According to r²SCAN+D3(BJ), a neutral Mg interstitial in Mg (space group Fm-3m) (27-atom cell, from the pure elements) (remark: doubtful: it includes the strain energy of another functional's geometry) has an E_f of 2.5 eV.
At the HSE06 level, rhombohedral In2PAs(11-20) surface (space group R3m) (8.6 Å film) shows a computed band gap E_g of 1.6 eV.
According to PBEsol, P substituting for S (site 3 of 4) in Pb4CdS4Se (space group Cm) (8.33% P) has a lattice parameter a of 13.62 Å, a unit cell dimension b of 4.099 Å, a lattice parameter c of 10.20 Å, an average of the 6 shortest interatomic distances from the doping site of 2.832 Å and a change in average atomic volume of -0.563 %.
According to WC, rhombohedral Al5PAs4(11-20) surface (space group R3m) (6.0 Å film) has an ionization potential of 5.4 eV.
At the PBE+D3(BJ) level, a sheet of orthorhombic tin monoxide (space group Pmn21) (3 layers) shows a computed minimum direct energy gap of 2.082 eV. Experimentally, bulk SnO (P4/nmm) has a smallest direct gap of 2.27 eV.
According to r2SCAN, a neutral N vacancy defect (next to 1 Ge and 2 Si) in tetragonal GeSi5N8 (space group I-4) (28-atom cell) has a computed widest gap in the density of states around E_F of 1.268 eV and a computed E_gap (HOMO-LUMO) of 0.820 eV.
According to PBEsol, the (100) surface of Mg5ZnO6 (space group C2/m) (6.3 Å film) has a CBM depth below vacuum of 2.1 eV.
At the Stillinger-Weber (force field) level, tetragonal Cd4Te2SeS (space group P-42m) shows an isotropic shear modulus μ (Hill approximation) of 25.44 GPa, an E_Hill of 64.91 GPa, an ω_max(Γ) of the simulation cell of 339.5 1/cm, an energy relative to the composition-weighted average of Cd4Se3S and Cd4Te3S in their P-43m forms of 9.578 meV/atom, an isotropic Poisson ratio (VRH) of 0.276 and a longitudinal sound speed in the polycrystalline material of 3.812 km/s.
According to PBEsol, the (100) surface of K2Au3 (space group Immm) (4.8 Å film) has a mean nearest-neighbor separation of 2.993 Å, a slab thickness between the outermost nuclei of 3.437 Å and a shortest nearest-neighbor distance of 2.687 Å.
According to PBE, hexagonal TaNbP2(11-20) surface (space group P-6m2) (8.3 Å film) has a work function φ of 4.1 eV.
According to PET-OMat-S (machine-learned potential), GdNiSi (space group P4/nmm) has an atomic volume of 18 Å³ per atom.
According to AM05, monoclinic AgAsO2(001) surface (space group C2) (18.9 Å film) has an ionization potential of 5.0 eV.
According to LDA, rock-salt MgS (space group Fm-3m) has an atomic volume of 17 Å³ per atom. When MgS (Fm-3m) is measured, the volume is 17.61 Å³/atom (diffraction).
According to PBEsol, the (100) surface of GeC3 (space group Imm2) (5.7 Å film) has a DOS within ~0.2 eV of E_F of 0.190 states/eV per atom.
At the PBE level, a neutral interstitial N atom in CsCl-type PdAl (32-atom cell) shows a DOS within ~0.4 eV of E_F of 0.329 states/eV per atom.
At the r2SCAN level, a neutral N vacancy (3-fold site) in LiGe2N3 (space group Cmc21) (36-atom cell, from the pure elements) shows an E_f of 3.3 eV.
At the PBE+D3(BJ) level, a Pb substitutional on In in indium antimonide (1 in 16) shows a computed E_gap (HOMO-LUMO) of 0.000 eV.
According to r2SCAN, monoclinic YSc2Al3N6 (space group Cm) has a m_h* (harmonic average over directions) of 0.833 m0 and an energy relative to the composition-weighted average of YSc5N6 and YAl5N6 in their C2/m forms of 103.8 meV/atom.
At the HSE06@PBE level, a neutral Cd-on-Zn antisite in Cd3ZnTe4 (space group Amm2) (32-atom cell) shows a computed widest gap in the density of states around E_F of 1.411 eV and a computed E_gap (HOMO-LUMO) of 1.411 eV.
At the PBE level, orthorhombic TiNbGe4(110) surface (space group F222) (8.6 Å film) (remark: doubtful: it includes the strain energy of another functional's geometry) shows a specific surface energy of 1.7 J/m².
At the HSE06@PBE level, monoclinic AlGaO3(100) surface (5.9 Å film) shows an ionization potential of 8.6 eV.
According to RPBE, wurtzite aluminum arsenide(11-20) surface (space group P63mc) (10.0 Å film) has a CBM depth below vacuum of 3.6 eV. Experimentally, AlAs (F-43m) has an electron affinity of 3.5 eV (300 K).
According to r2SCAN, a neutral interstitial Li atom in hexagonal BaTiSi3O9 (space group P-6c2) (28-atom cell) has a maximum displacement of a host atom from its unrelaxed position of 0.291 Å.
According to LDA, a sheet of Hf3S5Se (space group R3) (2 layers) has a CBM depth below vacuum of 5.5 eV.